First-principles data

Crystal; Symmetry; Case; Functional; Remark; Result; expt.
TiNbCu4; Amm2; (110) surface, 3.8 Å film; r2SCAN; -; density of states within about 0.2 eV of the Fermi level 0.797 states/eV per atom; -
Co-Cu compound CoCu5; P2/m, no. 10; (001) surface, d_slab = 12.4 Å; RPBE; -; work function 4.68 eV; -
titanium tantalum niobium carbide TiTaNbC3; I4mm, no. 107; -; PBEsol; -; volume 10.7 Å³ per atom; -
scandium gallium indium oxide ScGaIn2O6; R3, no. 146; -; PBE; -; "transverse speed of sound in a polycrystal 3.383 km/s; elastic Debye temperature 491.3 K"; -
KHgAs; P63/mmc; Sn substituting for As, 12.5% Sn; PBEsol; -; "lattice constant a 4.547 Å; lattice constant c 10.13 Å; mean distance from the doped site to its 3 nearest neighbours 2.707 Å; change in volume per atom 2.877 %"; -
C54 TiSi2; -; -; PBEsol; -; volume 13.8 Å³ per atom; volume 14.14 Å³/atom (diffraction)
molybdenum telluride MoTe2; -; As on the Te site (AsTe) in a sheet, 12.5% As substitution; PBE; doubtful; "mean distance from the doped site to its 3 nearest neighbours 2.546 Å; change in area per atom -1.920 %"; -
tin silicide Sn7Si; I-42m, no. 121; -; PBE; -; volume 26.7 Å³ per atom; -
Pb3ZrHf2O9; Cm; -; PBEsol; -; volume 14.3 Å³ per atom; -
alpha-GeSe; -; isolated sheet, 1L; rev-vdW-DF2; -; electron affinity 3.54 eV; GeSe (Pnma): electron affinity 4.27 eV (ionisation energy less the band gap)
hafnium titanium nitride HfTiN2; P-6m2, no. 187; neutral N self-interstitial (N(i)), 36-atom cell, μ_i = μ_i(pure element); PET-MAD-S 1.6 (machine-learned potential); -; formation energy 3.93 eV; -
calcium magnesium fluoride CaMg3F8; Immm, no. 71; -; PBE; -; mean distance from Ca to its 6 nearest neighbours 2.227 Å; -
Sn2S2SeTe; P3m1, no. 156; neutral S antisite on the Sn site (SSn) (next to 3 Se and 3 Te), -0.75% biaxial epitaxial strain on (0001) (ordered-phase indexing), 24-atom simulation cell; PBE+D3(BJ); -; "mean outward shift of the defect site's first shell of neighbours -0.121 Å; largest shift of a host atom 0.171 Å"; -
lithium zinc chloride Li2ZnCl4; I4_1/amd, no. 141; Te on the Cl site (TeCl), 1 out of 16; mBJ; -; calculated gap between filled and empty levels 0.750 eV; -
GeSi2N4; P21/m; (010) surface, 4.4 Å film; PET-OMat-S (machine-learned potential); -; surface energy 2.51 J/m²; -
zinc gallium sulfide ZnGa2S4; -; film, in (101) orientation,, thickness: approx. 9 Å, indexing: ordered cell, substitution: Te for outermost S; SCAN; -; electron affinity 3.86 eV; -